InAl4As4Sb (I-4m2), +2.4% biaxial strain in the (001) plane, other dimensions held by HSE06 hybrid DFT => average nearest-neighbor distance ⟨d<sub>NN</sub>⟩ 2.550 angstrom, smallest first-neighbour distance of indium 2.656 angstrom, maximum distance from In to its first-shell neighbors 2.656 angstrom
tetragonal Sn<sub>2</sub>SiGeO<sub>8</sub> (I-4m2) by DFT (PBEsol) => hole effective mass (harmonic mean over directions) 2.729 mₑ, Hill-averaged shear modulus G<sub>H</sub> 81.30 GPa, polycrystalline Young's modulus (Hill) 214.4 GPa, elastic constant C<sub>11</sub> 341.1 GPa, elastic constant C<sub>12</sub> 72.99 GPa
monoclinic titanium tritelluride (P2<sub>1</sub>/m) by optB88-vdW => calculated energy band gap 0.00 eV
cubic MgMnF<sub>6</sub> (Fm-3m), up-down-up-down spin configuration by PBEsol+U => magnetic moment per atom 0.00 μB per atom
tetragonal Ti<sub>2</sub>FePtCo<sub>2</sub>Al<sub>2</sub> (P-4m2) by r2SCAN meta-GGA (remark: doubtful; without LO-TO splitting) => highest optical phonon frequency at Γ 389 cm⁻¹
ZrPtSi (Pnma), +3.6% uniaxial strain along [100] by DFT (PBEsol) => atomic volume 16.3 Å³/atom; vs observed: unstrained ZrPtSi (Pnma): volume = 16.17 Å³/atom (295 K, diffraction)
Tl4MnPbF12 (R-3m), at 6 GPa by PET-OMat-S (machine-learned potential) => atomic volume 15.8 Å³/atom
rhombohedral Bi<sub>3</sub>SbS<sub>2</sub>Te<sub>4</sub> (R3m) by PET-OMat-S+D3(BJ) (machine-learned potential) => formation energy from the elements -0.27 eV atom⁻¹
tetragonal CrMnAl<sub>2</sub> (P4/mmm) by HSEsol => calculated energy band gap 0.00 eV
YLuTa2O8 (I-4) by DFT (PBEsol) => hole effective mass (harmonic mean over directions) 1.886 mₑ
orthorhombic TaAlRu (Pmma) by PET-OMAD-S (machine-learned potential) => formation energy from the elements -0.31 eV atom⁻¹
high-temperature trivanadium pentoxide, at 5 GPa by r2SCAN meta-GGA => magnetic moment per atom 0.62 μB per atom
orthorhombic KAsTe<sub>3</sub> (Immm) by rSCAN (remark: doubtful: it includes the strain energy of another functional's geometry) => formation energy from the elements -0.27 eV atom⁻¹
hexagonal RuGe (P6/mmm) by HSE06 hybrid DFT => calculated energy band gap 0.00 eV; vs observed: RuGe (B20 cubic, P213): band gap = 0.15 eV (ceramic, electrical resistivity)
tetragonal HfTiMoCo (P4mm) by PET-OMat-S (machine-learned potential) => elastic constant C<sub>44</sub> 41.87 GPa, Poisson's ratio (Voigt–Reuss–Hill average) 0.358, polycrystalline longitudinal sound velocity 4.795 km s⁻¹, shear sound speed (polycrystalline) 2.256 km s⁻¹, elastic Debye temperature θ<sub>D</sub> 301.5 K
orthorhombic SrAu<sub>2</sub>SiS<sub>4</sub> (I222) by DFT (PBEsol) => atomic volume 22.6 Å³/atom
double perovskite strontium aluminum tantalate (Fm-3m) by HSE06 hybrid DFT (remark: doubtful: the result may have an error that comes from the set-up or the analysis) => lattice parameter along the a axis 5.504 angstrom; vs observed: a = 7.795 Å (polycrystal)
In7GaTe3Se5 (P3m1), -1.5% biaxial strain in the (0001) plane by r2SCAN+D3(BJ) => atomic volume 30.7 Å³/atom
tetragonal Y<sub>2</sub>Pt<sub>4</sub>ZnAl<sub>3</sub> (P-4m2) by DFT (PBEsol) => density of states within about 0.2 eV of the Fermi energy 0.479 states/eV per atom
CoWSb2 (P63/mmc) by HSE06 hybrid DFT (remark: without LO-TO splitting) => highest optical phonon frequency at Γ 253 cm⁻¹
KrF3 (P21/c), at 1.5 GPa by r2SCAN+D3(BJ) => lattice parameter along the a axis 5.927 angstrom, b 6.966 angstrom, c-axis length 5.821 angstrom, density ρ 3.892 g cm⁻³, average nearest-neighbor distance ⟨d<sub>NN</sub>⟩ 1.878 angstrom, smallest first-neighbour distance of fluorine 1.865 angstrom
tetragonal Pd<sub>15</sub>AgSn<sub>4</sub> (P4/mmm) by PET-OMat-S (machine-learned potential) => Hill-averaged shear modulus G<sub>H</sub> 46.01 GPa, polycrystalline Young's modulus (Hill) 124.6 GPa, elastic constant C<sub>11</sub> 180.3 GPa, elastic constant C<sub>12</sub> 123.6 GPa, elastic constant C<sub>13</sub> 124.0 GPa, elastic constant C<sub>33</sub> 179.6 GPa
calcite-type InBO3 (R-3c), +1% uniaxial strain along [1-100] by GLLB-SC (remark: doubtful) => hole effective mass (harmonic mean over directions) 1.801 mₑ
tetragonal LaScAl<sub>2</sub>O<sub>6</sub> (P4/mmm), at 3 GPa by DFT (PBEsol) => calculated direct gap E<sub>g</sub>,dir 2.526 eV
tetragonal CoFeAs (P4/nmm) by DFT (PBEsol) => shear sound speed (polycrystalline) 2.916 km s⁻¹, elastic Debye temperature θ<sub>D</sub> 425.0 K
orthorhombic GaAl<sub>3</sub>P<sub>4</sub> (Pmm2), biaxially strained by -0.75% in the (100) plane by GAM => total (electronic + ionic) dielectric constant 10.1
rhombohedral ScSiO (R-3m) by DFT-LDA (remark: doubtful: the gap is so narrow that the bands may be crossed or inverted) => calculated energy band gap 0.06 eV
chalcopyrite magnesium germanium diphosphide by DFT (PBEsol) => atomic volume 21.9 Å³/atom
trigonal CaCd<sub>2</sub>P<sub>2</sub> (P-3m1), biaxially strained by +1% in the (0001) plane by PET-MAD-S 1.6 (machine-learned potential) => atomic volume 22.7 Å³/atom; vs observed: unstrained CaCd2P2 (P-3m1): volume = 22.28 Å³/atom (diffraction)
hexagonal ScAuIn (P-62m) by SevenNet-0 (machine-learned potential) => bulk modulus B 84 GPa
Zn2CrAl3O8 (R-3m) by DFT (PBEsol) => atomic volume 9.7 Å³/atom
rhombohedral Sn<sub>2</sub>Te<sub>3</sub> (R-3m), biaxially strained by +2.4% in the (0001) plane by r2SCAN+rVV10 => ε<sub>zz</sub> (z normal to the (0001) plane) -3.385 %